Within HSE06, dicalcium magnesium disilicate in P-421m, No. 113 (remark: of the electrons alone, at long wavelengths) is found to have an index of refraction of 1.63 and a birefringence of 0.00885. As measured, it has a refractive index of 1.633 (akermanite, at 589 nm) and a size of the birefringence of 0.007 (akermanite, at 589 nm).

Within vdW-DF2, matlockite-type SrClF in P4/nmm is found to have a c33 of 71.7 GPa, a c44 of 25.6 GPa and a c66 of 27.7 GPa. As measured, it has a C33 of 76.8 GPa (ultrasonic and Brillouin scattering), a C44 of 28.7 GPa (ultrasonic and Brillouin scattering) and a C66 of 31.5 GPa (ultrasonic and Brillouin scattering).

zircon-type europium orthovanadate was studied in PBEsol, where its a equals 7.235 Å and its unit-cell parameter c equals 6.324 Å. When it is measured, a = 7.236, c = 6.365 Å (tetragonal zircon-type, 300 K, powder XRD).

Within revPBE, cesium silver antimony chloride double perovskite is found to have an a of 11.093 Å. When Cs2AgSbCl6 (Fm-3m) is measured, a = 10.713 Å (powder X-ray diffraction).

Within LDA, Ni3P in I-4 is found to have a c33 of 336 GPa, a c44 of 71.1 GPa and a c66 of 89.2 GPa.

barium pentatitanate in P21/c, No. 14 was studied in B3LYP, where its a equals 7.607 Å, its lattice constant b equals 14.206 Å, its unit-cell parameter c equals 10.041 Å and its β angle equals 130.35 degrees.

PdSn2 in I41/acd, No. 142 was studied in r²SCAN+D4, where its E_f equals -0.36 eV atom⁻¹. In the lab, PdSn2 (I41/acd) shows a formation enthalpy of -150 kJ/mol (at 300 K, by direct drop calorimetry).

MnI2 in P-3m1 was studied in HSEsol, where its E_f equals -0.94 eV atom⁻¹. As measured, MnI2 (P-3m1) has a formation enthalpy of -238.9 kJ/mol (298 K).

Within LC-ωPBE, Pb4Ga4GeS12 in P-421c, No. 114 (on the r2SCAN structure) is found to have a calculated energy band gap of 7.69 eV. Measurements on it find a band gap of 2.35 eV (tetragonal, approximate).

Within PBE0, cesium arsenide in P63cm, No. 185 (on the r2SCAN+rVV10 structure) is found to have a calculated energy band gap of 1.27 eV.

Within r²SCANh, monoclinic copper germanium sulfide in Cc, No. 9 (on the r2SCAN structure) is found to have a calculated minimum vertical gap between the valence and conduction bands of 1.03 eV. Measurements on it find a band gap of 1.59 eV (exciton photoluminescence).

CsCl-type RhGa was studied in PBEsol, where its a equals 2.994 Å. As measured, RhGa (Pm-3m) has a = 3.006 Å (B2).

Within SCAN, HoPt3 in Pm-3m, No. 221 is found to have a V/N of 16.5 Å^3/atom. Experiment gives it a volume of 16.78 Å³/atom (diffraction).

orthorhombic perovskite terbium scandate was studied in HSE06, where its a equals 5.712 Å, its lattice constant b equals 7.920 Å and its unit-cell parameter c equals 5.433 Å. Experimentally, TbScO3 (Pnma) has a = 5.73, b = 7.916, c = 5.464 Å (orthorhombic perovskite, Pnma setting, powder X-ray diffraction, on the paper's own axes).

Within RPBE, hexagonal Laves phase TaFe2 is found to have a net magnetization of 0.33 μB/atom.

LaRu4Sb12 in Im-3 was studied in vdW-DF-cx, where its bulk modulus B equals 105 GPa. In experiments on LaRu4Sb12 (Im-3), the bulk modulus is 98 GPa (filled skutterudite).

orthorhombic I in Cmce (on the r2SCAN+rVV10 structure) was studied in QSGW, where its calculated minimum vertical gap between the valence and conduction bands equals 2.74 eV. When it is measured, the band gap is 1.25 eV (bulk crystalline iodine).

rock-salt TiN in Fm-3m was studied in PBE0 (remark: without LO-TO splitting), where its highest-frequency Γ mode without LO–TO splitting equals 549 cm^-1.

beta-pyrochlore CsOs2O6 was studied in SCAN, where its E_f equals -1.35 eV atom⁻¹.

CePt in Cmcm was studied in HSE06, where its μ_spin(Ce) equals 1.01 μ_B.

beta-triniobium octabromide was studied in HSE06, where its calculated minimum vertical gap between the valence and conduction bands equals 1.28 eV. In the lab, it shows an optical gap of 0.37 eV (layer-dimerized low-temperature phase, single crystal, FTIR transmission spectroscopy).

Within PET-OMATPES (a learned potential that was trained on r²SCAN), at its own relaxed structure and not DFT's, Hf5Sn3 in P63/mcm is found to have a V/N of 21.8 Å^3/atom. In the lab, it shows a volume of 22.19 Å³/atom (diffraction).

thiospinel manganese thiochromite was studied in r²SCANh, where its calculated minimum vertical gap between the valence and conduction bands equals 2.35 eV.

Within AM05, neodymium tetraboride in P4/mbm, No. 127 is found to have an E_f of -0.58 eV atom⁻¹. Experiment gives it a formation enthalpy of -266 kJ/mol (give or take 0.016, at 298 K).